Computed values

| Compound | Symmetry | System | Theory | Calculated widest gap near the Fermi level [eV] | Calculated gap between filled and empty levels [eV] | measured |
|---|---|---|---|---|---|---|
| InAl3O6 | R3 | - | GGA-PBEsol | 3.439 | 3.439 | - |
| CaCdSSe | Pmm2 | - | GGA-PBE | 1.703 | 1.703 | - |
| ScBiSb2Te6 | - | isolated sheet | GGA-PBEsol | 0.842 | 0.842 | - |
| MgZnO2 | P3m1 | H_O (next to 3 Mg and 1 Zn), 1 out of 16 | GGA-PBE | 1.571 | 0.000 | Mg0.5Zn0.5O (alloy): band gap 4.5 eV (film, metastable solid solution) |
| rhombohedral BFO | R3c | - | r²SCAN | 1.943 | 1.943 | - |
| SnSi3O8 | Immm | - | GGA-PBEsol | 3.522 | 3.522 | - |
| Al4PAs3 | R3m | Se_P, 1 out of 4 | r2SCAN0 | 1.919 | 0.000 | - |
| indium monotelluride (InTe) | P63/mmc | O_i^{0}, 32-atom host supercell | PBE+D3 | 0.508 | 0.508 | InTe (P63/mmc): band gap 2.1 eV (film, 1 layer, scanning tunnelling spectroscopy) |